Simulation summary

Compound	Space group	Case	measured	Functional	Speed of sound (longitudinal, polycrystalline) [km s⁻¹]	vt (polycrystal) [km s⁻¹]	Elastic Debye temperature θD [K]
HoOH	#216	-	-	MACE-MPA-0 (machine-learned potential)	5.229	2.893	422.5
tungsten	-	-	longitudinal speed of sound = 5180 m/s (298 K, annealed), transverse speed of sound = 2870 m/s (bcc), Debye temperature = 310 K (approximate value)	EAM (force field)	5.193	2.869	378.9
zinc(II) selenide	-	-	longitudinal speed of sound = 4.58 km/s, transverse speed of sound = 2.46 km/s, Debye temperature = 273 K (from elastic constants, from measured elastic constants)	PET-MAD-S 1.6 (machine-learned potential)	4.375	2.397	280.8
ordered AlSb0.5As0.5	#113	periodic 2/2 multilayer	-	PBEsol	4.689	2.324	258.3